Computed values

According to HSE06, Cl6 Cs2 Hf1 in P-3m1, #164 has a calculated energy band gap of 5.53 eV. In experiments on Cl6 Cs2 Hf1 (Fm-3m), the optical gap is 5.6 eV (powder, photoluminescence excitation maximum of the intrinsic 375 nm emission).
At the HSE06 level, BiOI in Pnma shows a calculated energy band gap of 2.82 eV. Experiment gives BiOI (P4/nmm) a band gap of 1.76 eV (indirect).
At the r2SCAN+rVV10 level, C1 Hf3 Si3 V2 in P63/mcm, #193 shows a calculated energy band gap of 0.00 eV.
According to HSE06, Ag3 Rb1 Te2 in C2/m, #12 has a calculated energy band gap of 0.98 eV.
At the HSE06 level, F5 Rb1 Sn2 in Fmm2, #42 shows a calculated energy band gap of 4.40 eV.
According to HSE06, Ba1 Cd1 F1 P1 in P4/nmm, #129 has a calculated energy band gap of 1.86 eV.
At the GW (G₀W₀@r2SCAN) level, B1 Li1 Mg1 O3 in C2/c, #15 shows a calculated energy band gap of 8.45 eV.
At the HSE06 level, La2CeO5 in R-3m shows a calculated energy band gap of 3.59 eV.
At the PBEsol level, Ac1 Hf2 K1 O6 in Pmn21, #31 shows a calculated energy band gap of 3.88 eV.
According to HSE06, Ag2 Cd1 Lu2 Se5 in C2/m, #12 has a calculated energy band gap of 1.37 eV.
According to HSE06, Cu1 Tb1 Te2 in P3m1, #156 (remark: 4f levels left out) has a calculated energy band gap of 1.11 eV.
According to HSE06, (NO2)BrF6 in R-3 has a calculated energy band gap of 3.94 eV.
According to HSE06, Ba1 Cu4 Se3 in Cmcm, #63 has a calculated energy band gap of 1.14 eV.
At the HSE06 level, phe-BeP2N4 shows a calculated energy band gap of 5.49 eV.
At the HSE06 level, O5 Si1 Sr1 Ti1 in C2/c, #15 shows a calculated energy band gap of 4.53 eV.
At the DD-RSH-CAM with spin-orbit coupling level, Al1 Cl1 Se1 in Pnma, #62 shows a calculated energy band gap of 5.70 eV.